Comparing methods with experiment: formation energy

NaH2PO4·H2O (Pna21)
- expt.: -438.1 kcal/mol for NaH2PO4(H2O), or -1.727 eV/atom (formation enthalpy, 298 K)
- calculated, DFT-r2SCAN: -1.682 eV/atom

monazite PrPO4
- expt.: -1983 kJ/mol, or -3.426 eV/atom (formation enthalpy, powder, 298 K, oxide melt solution calorimetry)
- calculated, DFT-r2SCAN: -3.246 eV/atom
- calculated, r2SCAN+rVV10: -3.315 eV/atom

orthorhombic TlO4Cl
- expt.: -138 kJ/mol, or -0.238 eV/atom (formation enthalpy, orthorhombic, 298 K)
- calculated, DFT-r2SCAN: -0.329 eV/atom
- calculated, DFT-PBEsol: -0.357 eV/atom
- calculated, DFT-HSE06: -0.246 eV/atom
- calculated, MACE-MPA-0 (machine-learned potential): -0.442 eV/atom
- calculated, r2SCAN+rVV10: -0.377 eV/atom

TaCl4 (C2/m)
- expt.: -705 kJ/mol, or -1.461 eV/atom (formation enthalpy, monoclinic, 298 K)
- calculated, PBE0: -1.456 eV/atom
- calculated, DFT-PBEsol: -1.391 eV/atom
- calculated, DFT (LDA): -1.55 eV/atom
- calculated, DFT-HSE06: -1.447 eV/atom
- calculated, DFT-r2SCAN: -1.566 eV/atom
- calculated, B3LYP: -1.493 eV/atom
- calculated, DFT-PBE: -1.364 eV/atom
- calculated, HSEsol: -1.474 eV/atom

zinc-blende ZnSe (F-43m)
- expt.: -163 kJ/mol, or -0.8447 eV/atom (formation enthalpy, 298 K)
- expt.: -164.54 kJ/mol, or -0.85267 eV/atom (formation enthalpy, 298 K)
- calculated, vdW-DF-cx: -0.658 eV/atom
- calculated, DFT-r2SCAN: -0.851 eV/atom
- calculated, DFT (LDA): -0.672 eV/atom
- calculated, DFT-HSE06: -0.875 eV/atom
- calculated, DFT-PBEsol: -0.666 eV/atom
- calculated, PBE+D3: -0.704 eV/atom
- calculated, MACE-MPA-0 (a learned potential that was trained on PBE), at its own relaxed structure and not DFT's: -0.727 eV/atom
- calculated, PET-OMat-S (machine-learned potential): -0.712 eV/atom

W10O29 (P2/m)
- expt.: -16200 kJ/mol for W20O58, or -2.15 eV/atom (formation enthalpy, monoclinic)
- calculated, r2SCANh: -2.262 eV/atom
- calculated, optB88-vdW: -2.377 eV/atom
- calculated, PBE0: -2.112 eV/atom
- calculated, DFT-PBEsol: -2.215 eV/atom
- calculated, r2SCAN+rVV10, corrected for spin-orbit coupling: -2.308 eV/atom
- calculated, DFT-PBE: -2.17 eV/atom
- calculated, DFT-HSE06: -2.111 eV/atom
- calculated, DFT-r2SCAN: -2.309 eV/atom

Ca2Hg (Pnma)
- expt.: -120 kJ/mol, or -0.415 eV/atom (formation enthalpy, 298 K, Knudsen effusion mass spectrometry)
- calculated, r2SCAN+rVV10: -0.448 eV/atom
- calculated, DFT-r2SCAN: -0.449 eV/atom

Ca5Si2O8(CO3) (P21/c)
- expt.: -1410.1 kcal/mol, or -3.2183 eV/atom (formation enthalpy, spurrite)
- calculated, DFT-r2SCAN: -3.096 eV/atom

C4H8N2O3 (P21)
- expt.: -789 kJ/mol, or -0.481 eV/atom (formation enthalpy, combustion calorimetry)
- calculated, r2SCAN+rVV10: -0.569 eV/atom

CdGeP2 chalcopyrite
- expt.: -97.2 kJ/mol, or -0.252 eV/atom (formation enthalpy)
- calculated, DFT-PBE: -0.123 eV/atom
- calculated, DFT-r2SCAN: -0.171 eV/atom
- calculated, AM05: -0.105 eV/atom
- calculated, HSE06+D3: -0.131 eV/atom
- calculated, DFT-HSE06: -0.162 eV/atom
- calculated, PBE0: -0.167 eV/atom
- calculated, DFT-PBEsol: -0.1 eV/atom
- calculated, OFR2: -0.138 eV/atom

BaI2·H2O (Pnma)
- expt.: -219.8 kcal/mol for BaI2(H2O), or -1.589 eV/atom (formation enthalpy, 298 K)
- expt.: -219.7 kcal/mol for BaI2(H2O), or -1.588 eV/atom (formation enthalpy, 298 K)
- calculated, r2SCAN+rVV10: -1.626 eV/atom
- calculated, DFT-r2SCAN: -1.607 eV/atom

rock-salt EuO
- expt.: -592 kJ/mol, or -3.068 eV/atom (formation enthalpy, 298 K)
- expt.: -590 kJ/mol, or -3.06 eV/atom (formation enthalpy)
- expt.: -589.9 kJ/mol, or -3.057 eV/atom (formation enthalpy, cubic, 298 K)
- calculated, r2SCAN+D3: -3.1 eV/atom
- calculated, PET-OMat (a learned potential that was trained on PBE), at its own relaxed structure and not DFT's: -2.803 eV/atom
- calculated, BEEF-vdW, with its ensemble's spread: -2.805 eV/atom
- calculated, DFT-r2SCAN: -3.03 eV/atom
- calculated, DFT-PBE: -2.794 eV/atom
- calculated, DFT-HSE06: -2.738 eV/atom
- calculated, DFT (LDA): -3.211 eV/atom
- calculated, PBE0: -2.76 eV/atom